| Formula | Symmetry | Case | Method | Remark | Result | observed |
|---|---|---|---|---|---|---|
| silica | P6222 | - | CHGNet 0.3.0 (machine-learned potential) | - | structural energy difference relative to the P3221 form 0.79 meV atom⁻¹ | - |
| hafnium germanate | I-4m2 | using the HfTiO4 cell parameters | DFT (PBEsol) | - | mean nearest-neighbor separation 1.947 Å; mean bond length between the Ge site and its 6 nearest neighbours 1.952 Å | - |
| Mg4AsI5 | P-62m | - | DFT (PBEsol) | - | hole effective mass (harmonic mean over directions) 0.870 m₀ | - |
| ordered Al0.5Ga0.5Sb | P-4m2 | - | HSE06@PBE | - | calculated smallest direct gap 1.274 eV | - |
| PbCdS2 | I4/mcm | - | r2SCAN meta-GGA | - | volumetric mass density 6.995 g/cm^3; mean nearest-neighbor separation 2.732 Å; unit cell dimension a 7.280 Å; c lattice constant 6.875 Å; mean bond length between the S site and its 2 nearest neighbours 2.589 Å | - |
| hafnium silicate | P-3m1 | - | r2SCAN meta-GGA | - | hole effective mass (harmonic mean over directions) 1.366 m₀ | - |
| SrBeTiPb2 | P4/nmm | biaxially strained by -1.5% in the (001) plane | DFT (PBE) | doubtful | density of states within about 0.2 eV of the Fermi energy 1.060 states/eV per atom; maximum local spin moment 0.001 μB; total energy per atom referenced to zero strain 15.64 meV atom⁻¹; mean in-plane stress σ∥ (positive = tensile) -0.575 GPa; electron spin polarization in an energy window around EF -20.46 % | - |
| SnGeSi2O8 | C2 | +0.8% uniaxial strain along [100] | PBE+D3(BJ) | - | atomic volume 13.9 Å³ per atom | - |
| Rb2LiLuCl6 | R-3m | using the Cs2LiLuCl6 cell parameters | DFT-LDA | - | conduction-band effective mass 0.60 m₀ | - |
| MgSbBiS | P4/nmm | at 3 GPa | r2SCAN meta-GGA | - | atomic volume 24.4 Å³ per atom | - |
| beta-copper(I) chloride | - | uniaxial [1-100] strain of -2% | DFT (PBE) | - | atomic volume 20.0 Å³ per atom | unstrained CuCl (P63mc): volume = 21.25 Å³/atom (diffraction) |
| In2AlP3 | P3m1 | - | DFT (PBEsol) | - | θD^el 342.3 K | - |
| ordered Al0.75In0.25N | Pm-3m | - | PET-MAD-S 1.6 (machine-learned potential) | - | atomic volume 9.5 Å³ per atom | - |
| PdNi | P-6m2 | biaxially strained by +1.5% in the (10-10) plane | MEAM (force field) | - | total energy per atom referenced to zero strain 5.091 meV atom⁻¹; mean in-plane stress σ∥ (positive = tensile) 4.014 GPa | - |
| EuScAl8 | C2/m | uniaxial [010] strain of -0.75% | DFT-LDA | - | longest Eu bond length in the first coordination shell 3.615 Å; mean strain normal to the load axis 0.296 % | - |
| HfZrTaO6 | P-3m1 | P-3m1 ordered phase, 0% dissimilar pairs | MACE-MPA-0 (machine-learned potential) | - | atomic volume 10.9 Å³ per atom | - |